Simulation summary

## LiNiMnO4 [Imma]
r2SCAN+U results
theoretical density: 4.60 g/cm³

## Na2Ba(O2)2 [I-42d]
r2SCAN meta-GGA results
mean atomic volume: 16.4 Å3/atom

## MnPCl7 [P63]
r2SCAN+U results
net magnetic moment μ: 0.00 μB/atom

## CsInI2 [Pmma]
r2SCAN+rVV10 results
formation enthalpy: -1.12 eV/atom

## Pt3Au [I4/mmm]
r2SCAN meta-GGA results
formation enthalpy: 0.06 eV/atom

## Hf2Ni2P [Cmcm]
r2SCAN meta-GGA results
formation enthalpy: -0.80 eV/atom

## CeNi11Sb [Imm2]
DFT (PBE) results
net magnetic moment μ: 0.12 μB/atom

## NiPt [R-3m]
r2SCAN meta-GGA results
maximum atomic magnetic moment μ_max: 1.02 Bohr magnetons
saturation magnetization: 0.50 T
absolute spin polarisation at the Fermi level: 41 %
ferromagnetic stabilization energy relative to the lowest competing magnetic order: 115 meV per magnetic atom
expt.: Ni0.5Pt0.5 (alloy, Fm-3m): ordered moment 0.28 μB (for Ni, magnetic diffuse neutron scattering), saturation moment per atom 0.22 μB (average moment per atom)

## Sr2BiO2(AsO4) [Cmc21]
DFT (PBE) results
net magnetic moment μ: 0.00 μB/atom

## Na2Cu2Mn2Cl11 [P-1]
r2SCAN+U results
formation enthalpy: -1.28 eV/atom

## Cd3SiO5 [P4/nmm]
r2SCAN meta-GGA results
formation enthalpy: -1.89 eV/atom

## Rh2NbIn [Fm-3m]
r2SCAN meta-GGA results
theoretical density: 10.56 g/cm³
E_hull (compound itself excluded from the hull): 38 meV/atom
cohesive energy: 5.37 eV/atom
Fermi-level density of states: 0.92 per eV per atom

## PbReO3 [Imma]
r2SCAN meta-GGA results
theoretical density: 11.50 g/cm³
E_hull (compound itself excluded from the hull): 107 meV/atom
cohesive energy: 5.16 eV/atom

## LaScAs2 [R-3m]
DFT (PBE) results
net magnetic moment μ: 0.00 μB/atom

## AgMn2BS4 [Pmn21], transition: Néel
r2SCAN linear response results
mean-field Néel temperature T_N from linear-response theory: 384 K
Weiss constant θ from linear-response J_ij: -445 K
linear-response magnon bandwidth W: 41 meV
spin-wave velocity (linear response): 20.2 km/s

## Sr3Fe2TeO9 [P-3m1]
r2SCAN+U results
net magnetic moment μ: 0.00 μB/atom

## NiTiN2 [I41/amd], transition: Néel
r2SCAN fit to orders, mean field results
Néel temperature in the mean-field approximation from a fit to the energies of magnetic configurations: 1013 K

## KCd2Bi2 [Pnma], without spin polarization
r2SCAN meta-GGA results
mean atomic volume: 33.0 Å3/atom

## tellurium dioxide (TeO2) [P21]
HSE06 hybrid DFT results
computed energy band gap: 4.83 eV
expt.: TeO2 (amorphous): optical gap 3.79 eV (UV optical absorption)

## ZrIrBi [F-43m]
r2SCAN+D4 results
mean atomic volume: 22.1 Å3/atom

## bismuth oxyselenide (Bi2O2Se) [C2/m]
HSE06 hybrid DFT results
computed energy band gap: 1.58 eV

## Hf2NiIrH2 [P-1]
r2SCAN meta-GGA results
mean atomic volume: 12.1 Å3/atom

## Ca9FeO10 [R-3m], double counting: following, kelvin: 600
PBEsol+DMFT at 600 K results
share of the density of states projected onto magnetic ions at the poorer gap edge in dynamical mean-field theory (0 if there is no gap or a wide band sets it): 4 %

## dicobalt germanide (Co2Ge) [Pnma]
r2SCAN meta-GGA results
formation enthalpy: 0.01 eV/atom

## Pt4Sb3TeCl [Pm]
r2SCAN meta-GGA results
mean atomic volume: 27.6 Å3/atom

## NbMn2Co4Si [P4/mmm], transition: Curie
PBE linear response results
Weiss constant θ from linear-response J_ij: 785 K
linear-response magnon bandwidth W: 724 meV
spin wave stiffness coefficient calculated by the linear-response method: 434 meV Å²

## Lu2Co3Be14 [R-3m]
r2SCAN meta-GGA results
net magnetic moment μ: 0.07 μB/atom

## Na2MnH2O [R3m]
r2SCAN meta-GGA results
formation enthalpy: -0.85 eV/atom

## B7C10N3 [P-4m2]
r2SCAN meta-GGA results
mean atomic volume: 6.1 Å3/atom

## Gd(OH)2Br [P21/m]
r2SCAN+rVV10 results
theoretical density: 5.93 g/cm³
E_hull (compound itself excluded from the hull): -43 meV/atom
cohesive energy: 4.89 eV/atom

## Ca2Mn2Ni15 [R-3m]
r2SCAN meta-GGA results
maximum atomic magnetic moment μ_max: 3.73 Bohr magnetons
saturation magnetization: 0.79 T
absolute spin polarisation at the Fermi level: 67 %
ferromagnetic stabilization energy relative to the lowest competing magnetic order: 18 meV per magnetic atom

## Rh2TeBr5 [P-1], gap: HSE06, wavelength: 589, thickness: 500
r2SCAN+D4 with independent particles and HSE06's gap, at long wavelengths results
static refractive index in the independent-particle approximation: 2.83
static birefringence Δn (IPA): 0.118